Computed values

Ru1 S3 Sr1 (#62) was studied in MACE-MPA-0 (machine-learned potential), where its volume equals 20.2 Å³/atom.
PdTa2Se6 (C2/m) was studied in r2SCAN+D3(BJ), where its volume equals 22.1 Å³/atom.
Ta3Sn (Pm-3n) (+2% biaxial strain in the (110) plane) was studied in r2SCAN, where its volume equals 18.9 Å³/atom. As measured, unstrained Ta3Sn (Pm-3n) has a volume of 18.36 Å³/atom (diffraction).
Within optB88-vdW, Mo2 Pt1 Re1 Te8 (#10) is found to have a volume of 27.1 Å³/atom.
Within r2SCAN, Cu11 Ir1 (#189) (+3% biaxial strain in the (11-20) plane) is found to have a volume of 12.2 Å³/atom.
O3 Pb1 Ru1 (#62) (at 6 GPa) was studied in PBEsol, where its volume equals 11.7 Å³/atom.
Within rigid-ion Morse (force field), Ba2 Mn1 O3 (#164) is found to have a volume of 17.0 Å³/atom. Experiment gives Ba2 Mn1 O3 (Cc) a volume of 17.88 Å³/atom (diffraction).
Within PBEsol, Gd1 Se2 Tl1 (#166) is found to have a volume of 28.3 Å³/atom.
Li1 Pt5 (#123) was studied in PET-OMat-S (machine-learned potential), where its volume equals 15.1 Å³/atom.
Rh2 Se6 Sr1 (#162) was studied in HSE06, where its volume equals 23.2 Å³/atom.
S1 Se1 Te2 W2 (#156) was studied in BEEF-vdW, where its volume equals 23.8 Å³/atom.
Ir5 Rh3 (#119) was studied in PET-OMAD-S (machine-learned potential), where its volume equals 13.8 Å³/atom.